Simulation summary

crystal, space group, case, theory, remark, V/N [Å³/atom], measured
CuAl2SeTe3, "P1, No. 1", -, DFT-r2SCAN, -, 28, -
ordered Hf0.5Zr0.5Pd2, "Cmmm, No. 65", -, DFT-PBEsol, -, 17, -
CeSnO4, "P4/mmm, No. 123", biaxially strained by -4.5% in the (001) plane, SevenNet-l3i5 (machine-learned potential), -, 12, -
CaFe2As2, "P-3m1, No. 164", -, DFT-r2SCAN, not the ground state, 19, -
ordered Hf0.5Zr0.5PS, "Imm2, No. 44", -, PET-MAD-S 1.6 (machine-learned potential), -, 18, -
MgYZnGe2, P3m1, -, r2SCAN+SOC, -, 21, -
ordered HgS0.25Se0.5Te0.25, "R3m, No. 160", -, AM05, -, 30, -
BaScAu2, "P4/mmm, No. 123", -, DFT-PBEsol, -, 24, -
ordered Cd0.5Zn0.5O, "P-4m2, No. 115", -, PET-OMAD-S (machine-learned potential), -, 14, -
InGaSSe2, R3m, -, PET-OMat-S+D3(BJ) (machine-learned potential), -, 24, -
Cu2MgSiS4, "Pc, No. 7", -, DFT-HSE06, -, 19, "Cu2MgSiS4 (Pmn21): volume = 18.83 Å³/atom (293 K, diffraction)"
Cd2HgS3, "P3m1, No. 156", -, vdW-DF3-opt1, -, 25, -